Simulation summary

According to r²SCAN+SOC, PtHf (P4/nmm, tetragonal) has a density of states within about 0.4 eV of the Fermi level of 0.715 states/eV per atom.
According to HSE, CaBaGe2O6 (Fm-3m, cubic) (keeping the BaSrGe2O6 lattice) has a calculated band gap of 1.49 eV.
At the GGA-PBEsol level, Na2Cu2ZrO4 (C2/m) (remark: doubtful) shows a hole mass (harmonic mean over directions) of 2.443 m_e.
According to r²SCAN+D3(BJ)-ATM, N4S5 (P2_1, monoclinic) has a formation energy of 0.63 eV/atom.
At the GGA-PBEsol level, AcBr2I (Cmcm) shows a calculated smallest direct gap of 2.944 eV.
According to r²SCAN+D3(BJ)-ATM, calcium trisulfide (Aea2, orthorhombic) (-0.75% (001) biaxial strain) has a lowest optical phonon at the zone centre (negative if imaginary) of -27.91 cm⁻¹.
At the r²SCAN level, AuInI2 (C2/m, monoclinic) shows a shortest distance from Au to its first shell of neighbours of 2.599 Å and a longest distance from Au to its first shell of neighbours of 2.936 Å.
At the PET-OMAD-S (machine-learned potential) level, GaCu2BS4 (I-4, tetragonal) shows a bulk modulus of 99 GPa.
At the r²SCAN level, CaCdZnS3 (Cm) (remark: without LO-TO splitting) shows a highest zone-center phonon of 311 cm-1.
At the r²SCAN+D3(BJ) level, PbSn5As6 (Cm, monoclinic) (remark: doubtful: the gap is so narrow that the bands may be crossed or inverted) shows a calculated band gap of 0.04 eV.
At the HSE level, AlNi2Zr (P6_3/mmc, hexagonal) shows a volume of 14.4 Å³/atom.
According to r²SCAN+D3(BJ), NbBSe (R-3m, rhombohedral) has a volume of 15.0 Å³/atom.
At the HSE level, Ag3Pt (Pm-3m, cubic) (-1% (111) biaxial strain) shows a volume of 16.7 Å³/atom.
According to DFT-LDA, SnCu2Ni2 (I4mm, tetragonal) has a density of states within about 0.2 eV of the Fermi level of 0.563 states/eV per atom.
At the GGA-PBEsol level, CsAu3Te2 (P-3m1) shows a volume of 32.8 Å³/atom.
At the DFT-LDA level, Sn2HgMgAs3P (P1, triclinic) (+2.25% (001) biaxial strain) shows a volume of 26.7 Å³/atom.
According to WC, Cd2MgTe3 (Cmc2_1, orthorhombic) has a formation energy of -0.48 eV/atom.
According to r²SCAN+D3(BJ), Ca3Sb2S4Te2 (R-3m, rhombohedral) has a volume of 26.1 Å³/atom.
According to GGA-PBEsol, TaGaBaO5 (C2/c, monoclinic) has a mean electronic relative permittivity of 4.361 and a long-wavelength refractive index (mean over directions) of 2.088.
At the DFT-LDA level, Al2GaBAs4 (R3m, rhombohedral) shows a hole mass (harmonic mean over directions) of 0.151 m_e.
According to r²SCAN+SOC, BaPt3B2 (P6/mmm) has a volume of 15.1 Å³/atom.
At the HSE level, In3P2As (P-3m1, trigonal) (remark: doubtful: it includes the strain energy of another functional's geometry) shows a formation energy of -0.04 eV/atom.
According to optB86b-vdW, Pd5InSb (P4/mmm) has a volume of 17.3 Å³/atom.
At the r²SCAN level, Zr3LuN4 (Pm-3m, cubic) shows a formation energy of -2.02 eV/atom.
According to OFR2, Mo2W2NbC5 (P3m1, trigonal) has a density of states within about 0.2 eV of the Fermi level of 0.293 states/eV per atom.
At the HISS level, Zn2La3Ba (P4mm, tetragonal) shows a volume of 34.5 Å³/atom.
According to SevenNet-l3i5 (machine-learned potential), LaPdNiZn (R3m) has an elastic constant C44 of 25.98 GPa, a Poisson's ratio (Hill average) of 0.364, a longitudinal speed of sound in a polycrystal of 4.171 km/s, a transverse speed of sound in a polycrystal of 1.929 km/s and an elastic Debye temperature of 240.5 K.
According to SCAN+rVV10, Al2RhZr (P4/mmm, tetragonal) has a volume of 16.1 Å³/atom.
According to GW (G0W0@PBEsol), Hg2Li2RbCsSe4 (Cmm2, orthorhombic) (keeping the CsRbLi2Hg2Te4 lattice) has a calculated band gap of 3.05 eV.
According to DFT-LDA, tin dioxide (P3_221, trigonal) has a volume of 14.7 Å³/atom. Experimentally, SnO2 (P42/mnm) has a volume of 11.92 Å³/atom (diffraction).
At the r²SCAN level, In2AlP2As (I-4m2) (at 2 GPa) shows a lattice constant a of 4.078 Å, a lattice constant c of 17.32 Å, a density of 4.538 g/cm³, a mean distance to the nearest neighbour of 2.468 Å, a shortest distance from Al to its first shell of neighbours of 2.387 Å and a longest distance from Al to its first shell of neighbours of 2.387 Å.
At the r²SCAN+D3(BJ)-ATM level, Ga2BaS2Te2 (Cccm, orthorhombic) shows an electron effective mass of 0.42 m_e.